ScWO4 (Cmmm, no. 65) was studied in r²SCAN, where its mean atomic volume equals 12 A^3/atom. Within PET-OMat-S (machine-learned potential), YZrP2 (R-3m, no. 166) is found to have a mean atomic volume of 20 A^3/atom. Within r²SCAN, In2O3 (R-3, no. 148) is found to have a mean atomic volume of 13 A^3/atom. Measurements on In2O3 (R-3c) find a volume of 12.61 Å³/atom (diffraction). Within r²SCAN, NbMoCr2C2 (P4mm, no. 99) is found to have a mean atomic volume of 11 A^3/atom. Within SevenNet-l3i5 (machine-learned potential), Pt3ZnSb2 (Cmcm, no. 63) is found to have a mean atomic volume of 20 A^3/atom. ordered Hf0.75Zr0.25TiPd (I4mm, no. 107) was studied in r²SCAN, where its mean atomic volume equals 18 A^3/atom. Within r²SCAN, Hg3S2Te (Cc, no. 9) is found to have a mean atomic volume of 29 A^3/atom. Within r²SCAN, SrAg2SiTe3Se (P1, no. 1) is found to have a mean atomic volume of 30 A^3/atom. Within r²SCAN, Pd5In2Ge (Pbam, no. 55) is found to have a mean atomic volume of 16 A^3/atom. Within PET-OMAD-S (machine-learned potential), Ti4WN5 (Fmmm) is found to have a mean atomic volume of 9 A^3/atom. Within GGA-PBEsol, InGaSe2 (Pmn21) is found to have a mean atomic volume of 24 A^3/atom. V2WNi (P4/mmm) was studied in GGA-PBEsol, where its mean atomic volume equals 13 A^3/atom. Within r²SCAN, Co2Pt3Ni4 (C2/m, no. 12) is found to have a mean atomic volume of 12 A^3/atom. SrMgGaGe2 (I-4m2) was studied in GGA-PBEsol, where its mean atomic volume equals 22 A^3/atom. Sr2Pd2Al (Fdd2, no. 43) was studied in PET-OMAD-S (machine-learned potential), where its mean atomic volume equals 24 A^3/atom. In the lab, it shows a volume of 24.52 Å³/atom (293 K, diffraction). SnGeSi5C (I-4) was studied in HSE, where its mean atomic volume equals 18 A^3/atom. Within HSE, Zr2N2Te (P-3m1) is found to have a mean atomic volume of 17 A^3/atom. MgH2OCl2 (Pnma, no. 62) was studied in HSE, where its mean atomic volume equals 16 A^3/atom. GaAs (P4_2/mnm, no. 136) was studied in r²SCAN, where its mean atomic volume equals 24 A^3/atom. Experimentally, GaAs (F-43m) has a volume of 22.59 Å³/atom (diffraction). LiYCu2P2 (P-3m1, no. 164) was studied in r²SCAN, where its mean atomic volume equals 15 A^3/atom. Within SevenNet-0 (machine-learned potential), Y3AlS (R-3m) is found to have a mean atomic volume of 28 A^3/atom. Hf3Ti2Se10 (C2/m) was studied in HSE06+D3, where its mean atomic volume equals 24 A^3/atom. ordered LiCdInTe2.5Se0.5 (P1, no. 1) was studied in r²SCAN+D4, where its mean atomic volume equals 32 A^3/atom. Within GGA-PBEsol, Ca2Fe3RuSi2P2 (C2, no. 5) is found to have a mean atomic volume of 15 A^3/atom. Within MACE-MPA-0 (machine-learned potential), ordered GeS0.5Te0.5 (P2_1/m, no. 11) is found to have a mean atomic volume of 24 A^3/atom. Ni3Ge4 (C2/m, no. 12) was studied in PET-OMat-S (machine-learned potential), where its mean atomic volume equals 14 A^3/atom. Fr2WOCl5 (I4mm, no. 107) was studied in PET-MAD-S 1.6 (machine-learned potential), where its mean atomic volume equals 30 A^3/atom. Ti3Mo (Imma, no. 74) was studied in GGA-PBEsol, where its mean atomic volume equals 16 A^3/atom. Zr4TeSe3 (Pmm2) was studied in mBEEF, where its mean atomic volume equals 21 A^3/atom. Within GGA-PBEsol, TiNiAl2 (P4/mmm) is found to have a mean atomic volume of 14 A^3/atom. Au5Cu3Ni (Fmm2, no. 42) was studied in EAM (force field), where its mean atomic volume equals 15 A^3/atom. Within MACE-MPA-0 (machine-learned potential), Na6MgSn2 (C2/m, no. 12) is found to have a mean atomic volume of 30 A^3/atom.